compound, symmetry, method, calculated bandgap energy [eV], lab value
FeSbTe, P21/c, HSE06, 1.2, -
BiAgF4, P4/mmm, HSE06, 3.8, -
cubic bismuth(III) fluoride, -, HSE06, 5.9, -
Mo2Hg2O7, P-1, HSE06, 2.7, -
RbNaSe2, P63/mmc, HSE06, 1.5, -
PbS3, P-421m, HSE06, 1.1, -
GaNbOCl5, P-1, HSE06, 2.6, -
Li2GeTeO6, R3, HSE06, 5.4, "band gap 4.65 eV (powder, diffuse reflectance)"